{"compound": "Bi₃(TeO₆)(BO₃)", "space_group": "P6₃", "method": "HSE06+D3", "calculated least direct gap [eV]": 4.16}
{"compound": "alpha-V2O5", "space_group": "Pmmn", "method": "PBE0", "calculated least direct gap [eV]": 4.84, "measured": "smallest direct gap 2.3 eV (powder, diffuse reflectance)"}
{"compound": "MgO", "space_group": "Fm-3m", "method": "r2SCAN+D4", "calculated least direct gap [eV]": 5.76, "measured": "band gap 7.7 eV (direct, optical)"}
{"compound": "sulvanite Cu3VS4", "space_group": "P-43m", "system": "on the r2SCAN structure", "method": "an optimally tuned hybrid with spin-orbit coupling", "calculated least direct gap [eV]": 2.55}
{"compound": "Tm2S3", "space_group": "Ia-3", "method": "r2SCAN0", "remark": "4f levels left out", "calculated least direct gap [eV]": 4.12}
{"compound": "c-Zr3N4", "space_group": "I-43d", "system": "on the r2SCAN structure", "method": "B3LYP", "calculated least direct gap [eV]": 2.04, "measured": "band gap 1.6 eV (cubic Th3P4 type, direct; spectroscopy combined with theory, soft X-ray spectroscopy)"}
{"compound": "RbCuZrSe₃", "space_group": "Cmcm", "system": "on the r2SCAN+rVV10 structure", "method": "LC-ωPBE", "calculated least direct gap [eV]": 5.35, "measured": "band gap 0.95 eV (diffuse reflectance)"}
{"compound": "rock-salt baria", "method": "AM05", "calculated least direct gap [eV]": 1.97, "measured": "smallest direct gap 3.98 eV (NaCl type, single crystal, 2 K, direct gap at X point)"}
{"compound": "aluminate sodalite Ca₄Al₆WO₁₆", "space_group": "I-43m", "method": "B3LYP", "calculated least direct gap [eV]": 5.80}
{"compound": "sulvanite Cu3NbS4", "space_group": "P-43m", "system": "on the r2SCAN structure", "method": "TASK", "calculated least direct gap [eV]": 2.40}
{"compound": "wurtzite ZnO", "space_group": "P63mc", "system": "on the r2SCAN structure", "method": "CAM-B3LYP", "calculated least direct gap [eV]": 5.60, "measured": "band gap 3.2 eV (bulk)"}
{"compound": "Ga₂Sn₂S₅", "space_group": "Pna2₁", "system": "on the r2SCAN structure", "method": "hybrid DFT (HSE06)", "calculated least direct gap [eV]": 2.40}